DFT results

At the BEEF-vdW level, Ga₂Zn₃La₂ in C2/m, #12 (remark: doubtful: it includes the strain energy of another functional's geometry) shows an E_f of -0.46 eV per atom.
According to PBEsol, the (010) surface of Hg₂Cd₃S₂Te₃ in Cm, #8 (film 6.6 angstroms in thickness) has an ionization potential of 5.35 eV.
At the r2SCAN level, a (001) film of AgPt₅Mg₆ (~14 Å slab cut parallel to {101} of the tetragonal parent structure, with Zn occupying the outermost Mg sites) shows a N(E) within ~0.2 eV of EF of 0.273 states/eV per atom.
According to PBEsol, copper at the iron position (CuFe) (site 2 of 2) in Ni₁₅Fe₄Mn in P4/mmm, #123 (dopant: Cu, 25%) has a N(E) within ~0.4 eV of EF of 0.910 states/eV per atom, a spin polarization near the Fermi level of -38.56 %, a total magnetic moment per cell of 20.46 μB and a largest on-site spin moment of 3.192 μB.
At the N12 level, silver at the magnesium position (AgMg) (site 1 of 3) in Mg₃SeTe₂ in Cc, #9 (substitution level 1/18) shows a total magnetic moment per cell of 0.978 μB and a largest on-site spin moment of 0.153 μB.
According to HSE06, arsenic at the selenium position (AsSe) in Zn₃Se₂Te in I4̄m2, #119 (substitution level 1/10) (remark: doubtful: it includes the strain energy of another functional's geometry) has a substitution energy E_sub of 2.38 eV.
According to PBEsol, the (100) surface of Ni₃CoFe₂ in Cmmm, #65 (film 3.5 angstroms in thickness) has a surface energy per unit area of 2.73 J/m2.
According to PBEsol, ZrCd₂O₄ in P4₃22, #95 has a mean atomic volume of 14.2 Å³/atom.
According to MS1, the (111) surface of RhIr₃ in Pm3̄m, #221 (film 8.8 angstroms in thickness) (remark: doubtful) has a N(E) within ~0.2 eV of EF of 1.075 states/eV per atom.
At the PBEsol level, the (110) surface of NaRaIrH6 in F-43m (5.6 Å film) shows an ionization potential of 4.44 eV.
According to TM, bismuth at the titanium position (BiTi) (6-fold site) in Ti₂ScLiO₆ in R3, #146 (substitution level 1/8) has a total magnetic moment per cell of 0.999 μB and a largest on-site spin moment of 0.190 μB.
At the PBEsol level, CrN in I4/mmm shows a N(E) within ~0.4 eV of EF of 0.546 states/eV per atom and a largest on-site spin moment of 2.025 μB. Measurements on CrN (orthorhombic antiferromagnetic, Pnma) find an ordered moment of 2.36 μB (for Cr, neutron diffraction).
At the PBEsol level, gold at the bismuth position (AuBi) in Bi₄Si₃O₁₂ in I4̄3d, #220 (substitution level 1/8) (remark: doubtful) shows a calculated largest gap near EF of 2.040 eV. As measured, undoped Bi4Si3O12 (I-43d) has an optical gap of 4.35 eV (single crystal, transmission cut-off wavelength).
According to PET-MAD-S 1.6 (machine-learned potential), Ge₄SeTe₂S in Cm, #8 has a mean atomic volume of 25.9 Å³/atom.
According to PBEsol+DMFT, a neutral vacancy on the arsenic sublattice (VAs) in MnBaAs₂O₈ in C2/m, #12 (36-site supercell) (remark: not the ground state) has a largest paramagnetic-state d-shell local moment at long times of 3.071 μB and a largest unscreened (instantaneous) d-shell local moment of 3.260 μB.
At the r2SCAN level, a neutral B interstitial in MgTi2Rh3 in P4/mmm (24-atom cell, from the pure elements) shows a defect formation energy of 1.54 eV.
According to PBEsol, the (101) surface of rutile VO2 in P42/mnm (4.8 Å film) has an E_vac − EF of 5.07 eV. Experimentally, VO2 (P21/c) has a work function of 4.81 eV.
At the r2SCAN level, lithium at the gold position (LiAu) in Sn₃Ag₇Au₂ in Amm2, #38 (substitution level 1/6) (remark: doubtful: it includes the strain energy of another functional's geometry) shows a substitution energy E_sub of -0.68 eV.
At the r2SCAN+SOC level, a neutral vacancy on the vanadium sublattice (v_V) (site 3 of 3) in MoWV₆ in P4/mmm, #123 (32-site supercell) shows a N(E) within ~0.4 eV of EF of 1.247 states/eV per atom.
According to PET-OMat-S (machine-learned potential), a neutral chromium-on-platinum antisite defect (CrPt) (site 1 of 5) in Pt₁₄CrMo in P4/mmm, #123 (32-atom supercell, elemental reference states) has a defect formation energy of -0.80 eV.
At the r2SCAN level, Co₂ZrHf₃ in Pmc2₁, #26 shows a N(E) within ~0.4 eV of EF of 0.686 states/eV per atom.
According to r2SCAN, a neutral Co-on-In antisite in Y8CoIn3 in P63mc (24-atom cell, from the pure elements) has a defect formation energy of 2.32 eV.
According to r2SCAN+D3(BJ), Si substituting for P in Ba4Au2AsP in P2/m (1 in 4) has a substitution energy E_sub of 2.80 eV.
According to PBEsol+DMFT, niobium at the vanadium position (Nb_V) in alpha-VSr₂O₄ in I4/mmm, #139 (substitution level 1/5) has a largest paramagnetic-state d-shell local moment at long times of 1.031 μB and a largest unscreened (instantaneous) d-shell local moment of 1.665 μB.
At the r2SCAN level, a neutral Sr vacancy (next to 6 As, 3 Cu and 3 Fe) in Sr3Cu2Fe2As4 in P-3m1 (33-atom cell, from the pure elements) shows a defect formation energy of 3.37 eV.
At the CAM-B3LYP level, calcium at the strontium position (CaSr) (site 2 of 2) in Sr₄Ba₃O₇ in Immm, #71 (substitution level 1/8) shows a calculated largest gap near EF of 7.032 eV and a calculated gap between the highest occupied and lowest unoccupied levels of 7.032 eV.
According to r2SCAN, a neutral vacancy on the scandium sublattice (VSc) (site 4 of 6) in AlInSc₆N₈ in Cm, #8 (32-site supercell) has an average displacement of first-nearest-neighbor atoms away from the defect site of 0.148 Å and a displacement d_max of the most displaced host atom of 0.183 Å.
According to r2SCAN, the (110) surface of NbZr₃N₃ in Cmcm, #63 (film 12.6 angstroms in thickness) has a mean nearest-neighbour distance of 2.174 Å, a slab thickness between the outermost nuclei of 11.15 Å and a shortest interatomic contact of 2.096 Å.
According to PBEsol, a neutral vacancy on the aluminum sublattice (VAl) (site 1 of 5) in Al₅GaN₄P₂ in P3m1, #156 (36-site supercell) has a total magnetic moment per cell of 1 μB and a largest on-site spin moment of 0.213 μB.
At the GAM level, Ni₆Fe₅Mn in C2/m, #12 (remark: doubtful: it includes the strain energy of another functional's geometry) shows an E_f of -0.02 eV per atom.
According to r2SCAN+SOC, a neutral In vacancy in ScIr2In in P4/mmm (32-atom cell) has a N(E) within ~0.4 eV of EF of 0.418 states/eV per atom.
According to SevenNet-0 (machine-learned potential), NiNbSi in Pnma, #62 has a mean atomic volume of 13.7 Å³/atom.